DFT results

formula  symmetry  case  theory  remark  result  measured
Zr6Co4GeSi5  Cm  neutral O in an interstitial position, periodic cell with 48 atoms  DFT (PBEsol)  -  largest displacement magnitude among host-lattice atoms 0.270 Å  -
SnSi2Ge3  P3m1  -  HSE06 hybrid DFT  doubtful: the step to a band edge, which was taken from another method's bands, may not hold here  computed energy separation between the highest filled and lowest empty states 0.000 eV  -
TiPtSi2  Pmc21  (010) surface, 4.7 Å film  r2SCAN meta-GGA  -  surface energy per unit area 1.3 J/m2  -
Ga3P2Sb  I-4m2  neutral P-site vacancy, 30-atom supercell, referenced to the pure elements  DFT (PBEsol)  -  E_form 3.0 eV  -
PtNiGe2(010) surface  P21/m  7.2 Å thick film  DFT-LDA  -  density of electronic states g(E) within roughly 0.2 eV on either side of the Fermi level 0.516 states/eV per atom  -
HfVO4  P21  neutral Li in an interstitial position, periodic cell with 24 atoms  DFT (PBEsol)  -  cell spin magnetic moment 5 Bohr magnetons; highest spin magnetic moment among all atomic sites 0.995 Bohr magnetons  -
InGaAl2O6  R3  neutral In-on-Ga antisite, periodic cell with 40 atoms  DFT (PBEsol)  -  mean outward NN displacement Δr around the defect 0.105 Å; largest displacement magnitude among host-lattice atoms 0.166 Å  -
Ga2AlAs3  Imm2  (010) surface, 18.1 Å film  HSE06@PBE  -  electron affinity (EA) 3.9 eV  -
SrMn2P2  P-3m1  (11-20) surface, 3.8 Å film  DFT (PBEsol)  -  surface energy per unit area 1.2 J/m2  -
CdHg2SeTe2  P3m1  neutral Se-on-Te antisite (next to 1 Cd and 3 Hg), 24-atom supercell, referenced to the pure elements  r2SCAN meta-GGA  -  E_form -0.2 eV  -
W2Mo  Fmmm  (001) surface, 6.7 Å film  DFT-LDA  -  density of electronic states g(E) within roughly 0.2 eV on either side of the Fermi level 0.894 states/eV per atom  -
SbAsNb2O8  Pm  -  PBE+D3(BJ)  -  density ρ 4.670 g/cc; mean NN distance 1.884 Å; cell parameter a 6.239 Å; b-axis lattice constant 3.936 Å; lattice parameter c 7.391 Å; cell angle beta (conventional cell) 90.28 deg  -
B3N2P  Cm  -  MACE-MPA-0 (machine-learned potential)  doubtful  volume per atom 10 Å³ per atom  -
scandium niobate (ScNbO4)  C2/c  -  DFT (PBE)  -  computed bandgap 3.3 eV  ScNbO4 (P2/c): optical gap 4.8 eV (from a fit with excitons, not a Tauc plot, at room temperature, by diffuse reflectance, on a powder)
InGa2P2Sb(100) surface  I-4m2  6.2 Å thick film  DFT (PBEsol)  -  mean NN distance 2.450 Å; z_max − z_min of the slab's atomic positions 4.836 Å; closest atom–atom distance 2.345 Å  -
WMoTe2Se2  -  two-dimensional crystal  HSE06@PBE  -  computed bandgap 1.8 eV  -